{"compound": "rhombohedral Bi2Te3", "system": "-3% axial strain in the [11-20] direction", "method": "rev-vdW-DF2", "calculated lowest direct band-gap energy E_dir [eV]": 0.332, "measured": "unstrained Bi2Te3 (R-3m): smallest direct gap = 0.18 eV"}
{"compound": "Ag2ZnSiS4", "space_group": "Pc", "system": "-3% uniaxial strain along [001], other dimensions held", "method": "v2-sregTM", "calculated lowest direct band-gap energy E_dir [eV]": 2.157, "measured": "unstrained Ag2ZnSiS4 (Pc): optical gap = 3.28 eV (at an unstated temperature, by diffuse reflectance spectroscopy)"}
{"compound": "beta-InSe", "system": "-0.5% axial strain in the [11-20] direction", "method": "r²SCAN+D3(BJ)", "calculated lowest direct band-gap energy E_dir [eV]": 0.908, "measured": "unstrained InSe (P63/mmc): band gap = 1.34 eV (12 K, photoluminescence)"}
{"compound": "KAg2InCl6", "space_group": "R-3", "method": "HSE06", "calculated lowest direct band-gap energy E_dir [eV]": 3.919}
{"compound": "zinc-blende BeS", "method": "HSE06", "calculated lowest direct band-gap energy E_dir [eV]": 6.835}
{"compound": "GaAl6P4As3", "space_group": "R3m", "system": "(11-20) in-plane biaxial strain of +2%", "method": "rev-vdW-DF2", "calculated lowest direct band-gap energy E_dir [eV]": 1.339}
{"compound": "BeZnSe2", "space_group": "R3m", "system": "+3% uniaxial strain along [0001], other dimensions held", "method": "HSE06", "calculated lowest direct band-gap energy E_dir [eV]": 3.114}
{"compound": "MgBe5S2Te4", "space_group": "P3m1", "system": "+3% axial strain in the [0001] direction", "method": "TPSSh", "calculated lowest direct band-gap energy E_dir [eV]": 1.488, "strain energy [meV atom⁻¹]": 7.393, "uniaxial stress σ (positive in tension) [GPa]": 3.716}
{"compound": "Rh2O3(II)-type Ga2O3", "system": "+2% axial strain in the [001] direction", "method": "DD-r²SCANH", "calculated lowest direct band-gap energy E_dir [eV]": 5.421, "measured": "unstrained Ga2O3 (β, monoclinic, C2/m): smallest direct gap = 4.76 eV"}
{"compound": "stannite Cu2ZnSnSe4", "method": "HSE06", "calculated lowest direct band-gap energy E_dir [eV]": 0.621, "measured": "Cu2ZnSnSe4 (I-4): band gap = 1.05 eV (single crystal, electrolyte electroreflectance)"}
{"compound": "Ba2TlO3Br", "space_group": "P4/nmm", "method": "r²SCAN+D3(BJ)", "calculated lowest direct band-gap energy E_dir [eV]": 1.465}
{"compound": "KBrCl2", "space_group": "R-3m", "system": "in the unit cell of RbBrCl2", "method": "HSE06", "calculated lowest direct band-gap energy E_dir [eV]": 3.972}
{"compound": "W3Se2Te4", "space_group": "P-6m2", "system": "-2.4% axial strain in the [0001] direction", "method": "LDA", "calculated lowest direct band-gap energy E_dir [eV]": 0.614}
{"compound": "Rb2LaAgI6", "space_group": "P-3m1", "method": "DSH", "calculated lowest direct band-gap energy E_dir [eV]": 4.732}
{"compound": "RbZnSb", "space_group": "P63/mmc", "system": "on the lattice of KZnSb", "method": "rVV10", "calculated lowest direct band-gap energy E_dir [eV]": 0.464}
{"compound": "B2NP", "space_group": "I-42d", "method": "M08-SO", "calculated lowest direct band-gap energy E_dir [eV]": 5.843}